We ran DD-r2SCANH+SOC on Cs3Ag2Cl2Br3 (I4/mmm) (-1% uniaxial strain along [110]) and found that its theoretical smallest direct gap is 5.652 eV.
We ran DFT-HSE06 on Ga3P2Sb (I-4m2) and found that its theoretical smallest direct gap is 1.236 eV. When Ga3P2Sb (alloy, F-43m) is measured, the band gap is 1.7 eV (film, spectroscopic ellipsometry).
We ran DFT (LDA) on AlGaN2 (C2/m) and found that its theoretical smallest direct gap is 2.418 eV.
We ran DD-RSH-CAM on CaO2 (C2/c) and found that its theoretical smallest direct gap is 7.969 eV.
We ran LC-ωPBE+SOC on Ba2Sc2O5 (P4/mmm) (on the lattice of Ba2In2O5) and found that its theoretical smallest direct gap is 8.055 eV.
We ran M11 on AsIrTe (P2_13) and found that its theoretical smallest direct gap is 6.323 eV.
We ran HISS+SOC on In5P4Sb (Imm2) (-1.2% biaxial strain in the (100) plane) and found that its theoretical smallest direct gap is 1.192 eV, its energy relative to the unstrained cell is 3.436 meV/atom and its mean in-plane stress, positive in tension is -1.722 GPa.
We ran DD-r2SCANH on HKNaP (P3m1) and found that its theoretical smallest direct gap is 2.882 eV.